Computed values

| crystal | symmetry | system | experiment | method | result |
|---|---|---|---|---|---|
| gadolinium niobate | No. 15 | Cu on the Nb site, substituted fraction x = 1/4 | undoped GdNbO4 (monoclinic fergusonite, C2/c): band gap = 4.93 eV (powder, UV-vis diffuse reflectance) | DFT-HSE06 | calculated maximum bandgap in the neighbourhood of the Fermi energy 2.428 eV; calculated energy gap between occupied and unoccupied states 1.694 eV; net spin magnetisation per cell 26 μ_B; maximum atom-resolved spin moment 6.937 μ_B |
| F6Na2Th | No. 162 | (11-20) surface plane, 11.3 Å slab | - | DFT-HSE06 | valence band maximum below the vacuum level 9.43 eV |